Calculated properties

Task: estimate the B3LYP result for BiRbS2 (R-3m).
Answer: calculated band-gap energy 2.49 eV
As measured, it has a band gap of 1.36 eV (300 K, thermal gap).

Task: estimate the PBEsol result for ZrNb2Si2C5 (P3m1).
Answer: calculated band-gap energy 0.00 eV

Q: What does evGW@r2SCAN give for Mg4SeTe3 (I-42m) (+1.6% biaxial strain in the (001) plane)?
A: The calculated band-gap energy is 3.91 eV.

Task: estimate the PBEsol result for Zn3Cd3S2Se4 (P3m1) (under uniaxial strain of +1.6% in the [1-100] direction, other dimensions fixed).
Answer: calculated band-gap energy 0.67 eV

Q: What does PBEsol give for Ga3B2As4Sb (R3m)?
A: The calculated band-gap energy is 0.00 eV.

Q: What does HISS give for MoLiNa2F6 (Fm-3m)?
A: The calculated band-gap energy is 4.49 eV.

Task: estimate the rev-vdW-DF2 result for W2ZrTa3 (P4/mmm) (under uniaxial strain of +3% in the [001] direction).
Answer: calculated band-gap energy 0.00 eV

Task: estimate the HSEsol result for Ga4SiO8 (C2/m).
Answer: calculated band-gap energy 4.51 eV

Task: estimate the SOGGA11-X result for Au3Na2KSbP (R3m) ((0001)-plane biaxial strain: +1.6%).
Answer: calculated band-gap energy 2.32 eV

Q: What does optB88-vdW give for Hg3SbS4 (P-43m)?
A: The calculated band-gap energy is 0.00 eV.

Task: estimate the HSE06+D3(BJ) result for vulcanite CuTe (Pmmn) ((001)-plane biaxial strain: +4.5%).
Answer: calculated band-gap energy 0.00 eV

Task: estimate the HSE06 result for Hf2YN3 (P-3m1) (under uniaxial strain of -2% in the [0001] direction).
Answer: calculated band-gap energy 0.00 eV

Task: estimate the revTPSS result for Zn2ZrTi (Fm-3m).
Answer: calculated band-gap energy 0.00 eV

Q: What does HSE06 give for ZnHg3S3Te (Pm) (lattice fixed to that of Cd3ZnS3Te)?
A: The calculated band-gap energy is 0.58 eV.

Task: estimate the r2SCAN result for GeSi9 (Imm2).
Answer: calculated band-gap energy 0.71 eV

Task: estimate the HSE06 result for rutile SnO2 (P42/mnm).
Answer: calculated band-gap energy 2.79 eV
When it is measured, the band gap is 3.6 eV (bulk).

Task: estimate the HSEsol result for NiPtSi (P3m1) (under uniaxial strain of +3.6% in the [1-100] direction, other dimensions fixed).
Answer: calculated band-gap energy 0.00 eV
Experimentally, unstrained NiPtSi (P-62m) has a band gap of 0 eV (metallic, no gap).

Task: estimate the PBEsol result for HgAg2SiSe2Te2 (Fmm2).
Answer: calculated band-gap energy 0.00 eV

Task: estimate the evGW0@r2SCAN result for cubic Zr3N4.
Answer: calculated band-gap energy 1.09 eV
When it is measured, the band gap is 1.6 eV (cubic (c-Zr3N4)).

Task: estimate the OFR2 result for AuPd4In (P3m1).
Answer: calculated band-gap energy 0.00 eV

Q: What does HSE06 give for Sc2Ca3O6 (I4/mmm)?
A: The calculated band-gap energy is 4.41 eV.

Task: estimate the revTPSS result for HfFe5 (Cmmm).
Answer: calculated band-gap energy 0.00 eV

Q: What does MS-B86bl give for A15 Cr3Ge?
A: The calculated band-gap energy is 0.00 eV.
As measured, it has a band gap of 0 eV (A15, a metal, no gap).

Q: What does HISS give for AlYO3 (Pnma)?
A: The calculated band-gap energy is 8.30 eV.

Task: estimate the HSE12s result for Al4GaInN4P2 (Cm).
Answer: calculated band-gap energy 0.00 eV

Q: What does HSEsol give for BaAg2 (P6/mmm)?
A: The calculated band-gap energy is 0.00 eV.

Task: estimate the r2SCAN result for Au6Fr2Se3S (Cm).
Answer: calculated band-gap energy 2.38 eV

Q: What does HSE06 give for Cu2LiSi (Fm-3m)?
A: The calculated band-gap energy is 0.00 eV.

Task: estimate the r2SCAN result for AlHg2CuSe4 (I-42m).
Answer: calculated band-gap energy 0.19 eV

Q: What does HSE06 give for B5N4Sb (Imm2)?
A: The calculated band-gap energy is 0.00 eV.

Task: estimate the r2SCAN+D4 result for AlGaInP3 (P63mc).
Answer: calculated band-gap energy 1.41 eV

Q: What does PBEsol give for Al2CuAgO4 (P-6m2) ((0001)-plane biaxial strain: +1%) (remark: doubtful: two programs disagree under PBEsol)?
A: The calculated band-gap energy is 1.13 eV.